DFT results

Q: What does optB88-vdW give for tetragonal CaC2 (space group #139) ((100) biaxial strain, ε = +0.8%)?
A: The volume is 15.9 Å³ per atom.
In experiments on unstrained CaC2 (P-1), the volume is 16.32 Å³/atom (diffraction).

Task: estimate the r²SCAN result for cubic TiC (at 6 GPa) (remark: without LO-TO splitting).
Answer: top optical phonon 530 cm⁻¹

Q: What does PET-OMat-S+D3(BJ) (machine-learned potential) give for monoclinic Ga2AlP2Sb (space group #8)?
A: The energy of formation is -0.30 eV per atom.

Task: estimate the HSE06@PBE result for wurtzite ZnO (space group #186) (at 7.5 GPa).
Answer: calculated smallest direct gap 2.692 eV
Measurements on ZnO (P63mc) at ambient pressure find a band gap of 3.37 eV (powder, 10 K, photoluminescence).